compound & space group & system & method & remark & result & expt. \\
\hline
orthorhombic MnFe$_8$Ni$_3$ & Pmmm & at 2.5 GPa & HSE06 & - & calculated band gap 0.00 eV & - \\
hexagonal calcium selenide & P6$_3$/mmc & - & PBEsol & - & volume per atom 25.7 Å³ per atom & - \\
trigonal VPt$_4$Si$_5$ & P3m1 & +2.4% biaxial strain in the (0001) plane & HSE06 & - & calculated band gap 0.00 eV & - \\
Y5N & R-3m & -2.25% uniaxial strain along [1-100], other dimensions held & PET-OMAD-S (machine-learned potential) & - & energy difference ΔE with respect to the unstrained lattice 4.407 meV atom⁻¹; tension-positive uniaxial stress -2.495 GPa & - \\
orthorhombic CuBi & Pmma & - & LDA & - & density of states within about 0.2 eV of the Fermi energy 0.350 states/eV per atom & - \\
orthorhombic In$_4$GaAsSb$_4$ & Imm2 & +1.6% biaxial strain in the (001) plane & r²SCAN & doubtful & energy difference ΔE with respect to the unstrained lattice 3.252 meV atom⁻¹ & - \\
orthorhombic sodium tantalate & Pnma & at 3 GPa & HSE06 & - & length of lattice vector a 5.114 Å; b 10.39 Å; unit-cell edge length c 4.693 Å; calculated density 6.712 g/cc; mean nearest-neighbor separation 1.988 Å; Na-site bond length averaged over the 4 nearest neighbours 2.202 Å & NaTaO3 (Pnma): a = 5.494, b = 7.751, c = 5.513 Å (diffraction, on the paper's own axes); NaTaO3 (perovskite type, Pnma) at ambient pressure: density = 7.119 g/cm³ (X-ray cell volume) \\
triclinic C$_6$H$_4$BrNO$_2$ & P1 & at 2 GPa & DD-r2SCANH & - & calculated direct gap E$_g$,dir 5.609 eV & - \\
cubic RhNiAl$_2$ & Fm$\bar{3}$m & - & HSE06 & - & calculated band gap 0.00 eV & - \\
rhombohedral BaPbPCl & R3m & - & r2SCANh & - & calculated band gap 2.01 eV & - \\
CoPtAgCu & Pmm2 & on the lattice of CoNiAgCu & PBEsol & - & incompressibility 299 GPa & - \\
rhombohedral Cd$_4$SnSe$_5$ & R$\bar{3}$m & - & TPSS & - & density of states within about 0.2 eV of the Fermi energy 0.112 states/eV per atom & - \\